DFT results

Calculations on BaCa₂Zn₂MgCd (R3m, #160) with PET-OMAD-S (machine-learned potential) yield a polycrystalline shear modulus in the Voigt-Reuss-Hill approximation of 8.27 GPa, an aggregate Young's modulus Y (VRH) of 22.12 GPa, a second-order elastic constant C11 of 46.16 GPa, a second-order elastic constant C12 of 25.23 GPa, a second-order elastic constant C13 of 21.05 GPa and a second-order elastic constant C33 of 18.47 GPa.
Calculations on Co3Cu2Ni (C2/m) with EAM (force field) yield a mean atomic volume of 11.3 Å³ per atom.
Calculations on Nb₄RuAlC₂ (P6̄m2, #187) with RPA@r²SCAN yield a ΔEf of -0.50 eV per atom.
Calculations on Co₄P₄Se₃S (R3, #146) (+2% biaxial strain parallel to (112̄0)) with HSE06 yield a calculated minimum direct band gap of 2.007 eV, a strain-induced change in total energy of 12.12 meV atom⁻¹ and a ⟨σ∥⟩ (tension positive) of 6.419 GPa.
With ωB97X, we obtain for C14N2H6SeS (P1) a calculated minimum direct band gap of 6.860 eV.
With mTASK, we obtain for As₂SSe₂ (C2/m, #12) (external pressure of 0.5 GPa) a hole effective mass (harmonic mean over directions) of 0.487 m_e.
With r²SCAN, we obtain for IrI3 (P-31m) a calculated minimum direct band gap of 1.565 eV.
With r²SCAN, we obtain for VPd2 (Immm) (+2% biaxial strain in the (010) plane) a mean atomic volume of 14.3 Å³ per atom. In experiments on unstrained VPd2 (Immm), the volume is 14.18 Å³/atom (diffraction).
With LDA, we obtain for MgIr₂Se₆ (Cmmm, #65) a density of states within about 0.4 eV of the Fermi energy of 0.816 states/eV per atom.
With r²SCAN, we obtain for InGa₄N₂As₃ (R3m, #160) (+2.4% uniaxial strain parallel to [112̄0]) a strain-induced change in total energy of 1.820 meV atom⁻¹ and a uniaxial tensile stress (negative in compression) of 1.745 GPa.
With r²SCAN, we obtain for VRu₃ (P6₃/mmc, #194) a theoretical density of 10.90 g cm⁻³, a mean NN distance of 2.615 Å, an a-axis lattice constant of 5.428 Å, a length of lattice vector c of 4.228 Å and an average distance from the Ru site to its 12 nearest neighbors of 2.675 Å.
Calculations on MgFe₂Pd₉ (I4/mmm, #139) (ordering with I4/mmm symmetry, 67% of pairs unlike) with MACE-MPA-0 (machine-learned potential) yield a polycrystalline shear modulus in the Voigt-Reuss-Hill approximation of 63.93 GPa, an aggregate Young's modulus Y (VRH) of 167.9 GPa, a Γ-point frequency of the computational cell's topmost phonon branch of 257.2 1/cm, a ΔE relative to the P4/mmm configuration of 5.100 meV atom⁻¹, a Voigt-Reuss-Hill Poisson ratio ν_VRH of 0.313 and a longitudinal sound velocity vl (polycrystalline) of 4.849 km s⁻¹.
With PBEsol, we obtain for MnTiSb₂ (P3̄m1, #164) a mean atomic volume of 20.0 Å³ per atom.
Calculations on CaSeF (C2/m) with PBEsol yield a lowest ω_opt(Γ) (< 0 if imaginary) of -32.05 1/cm, a mean high-frequency relative permittivity of 4.084 and a n∞ (orientational average) of 2.021.
With PBEsol, we obtain for CoNiCuAl (P4mm) (on the lattice of RuNiCuAl) a net magnetic moment μ of 0.48 μB per atom.
With PBEsol, we obtain for Fe₄Pt₃Mn (Pmmm, #47) a net magnetic moment μ of 1.88 μB per atom.
With PBEsol, we obtain for MgCr₅Te₈ (F4̄3m, #216) (remark: doubtful) a largest atomic spin magnetic moment of 3.483 Bohr magnetons.
With r²SCAN, we obtain for Ba6Tc2N6O (R-3) a density of states within about 0.4 eV of the Fermi energy of 0.593 states/eV per atom, a polycrystalline shear modulus in the Voigt-Reuss-Hill approximation of 26.51 GPa, an aggregate Young's modulus Y (VRH) of 68.10 GPa, a second-order elastic constant C11 of 108.0 GPa, a second-order elastic constant C12 of 38.51 GPa and a second-order elastic constant C13 of 29.99 GPa.
Calculations on MnPd₅P (P4/mmm, #123) (with the lattice vectors of MnNi₅P) with WC yield a calculated Eg of 0.00 eV.
With HISS+SOC, we obtain for C10H8Br2Cl2N2Pd (P-1) a calculated minimum direct band gap of 4.717 eV.
Calculations on HfZrPtS₆ (P3m1, #156) with rev-vdW-DF2 yield an average electron effective mass of 0.59 m_e.
Calculations on AlGaNb₂O₈ (Cm, #8) (+1% uniaxial strain parallel to [001]) with PET-MAD-S 1.6+D3(BJ) (machine-learned potential) yield a mean atomic volume of 12.1 Å³ per atom.
Calculations on C₂₀H₂₄N₄O₁₀ (P1̄, #2) (external pressure of 1.5 GPa) with HSE06+D3 yield a first-shell H bond distance (max.) of 1.092 Å and a volume change of -7.981 %.
With PBEsol, we obtain for La2TaNbO8 (Pnc2) (at 12 GPa) a calculated Eg of 4.28 eV.
Calculations on HfZrTaSe₆ (Cm, #8) (with the lattice vectors of HfZrTaS₆) with v2-sregTM yield a density of states within about 0.2 eV of the Fermi energy of 0.301 states/eV per atom.
Calculations on alpha-CF₄ (C2/c, #15) with LDA yield a mean atomic volume of 11.0 Å³ per atom. In experiments on CF4 (C2/c), the volume is 13.32 Å³/atom (diffraction).
With rVV10, we obtain for WCo₃ (P6̄m2, #187) a density of states within about 0.2 eV of the Fermi energy of 1.158 states/eV per atom, a mean Fermi speed of 2.701 10⁵ m/s, a spin polarisation of the electronic states near the Fermi level of -30.73 % and a largest atomic spin magnetic moment of 1.717 Bohr magnetons.
Calculations on LuMn2B6 (Immm) with PBEsol yield a reflectance at 589 nm of 53.97 %, a 589 nm refractive index of 2.596, a k (589 nm) of 3.103, a 193 nm refractive index of 1.987 and a k (193 nm) of 2.056.
Calculations on Sc₃GaAl₄N₈ (Cm, #8) (ε_biax = +2% in the (010) plane, all other strains zero) with MACE-MPA-0+D3(BJ) (machine-learned potential) yield a strain-induced change in total energy of 10.41 meV atom⁻¹ and a ⟨σ∥⟩ (tension positive) of 6.755 GPa.
Calculations on V₆WSi (Pm3̄, #200) with HSE06 yield a B0 of 220 GPa.
Calculations on CuCrCl₃Br (P1, #1) with r²SCAN (remark: not the ground state) yield a mean atomic volume of 25.5 Å³ per atom.
With HSE06, we obtain for Co₂Pt₅Ni₅ (C2/m, #12) a density of states within about 0.4 eV of the Fermi energy of 0.368 states/eV per atom, a spin polarisation of the electronic states near the Fermi level of -38.08 % and a largest atomic spin magnetic moment of 2.315 Bohr magnetons.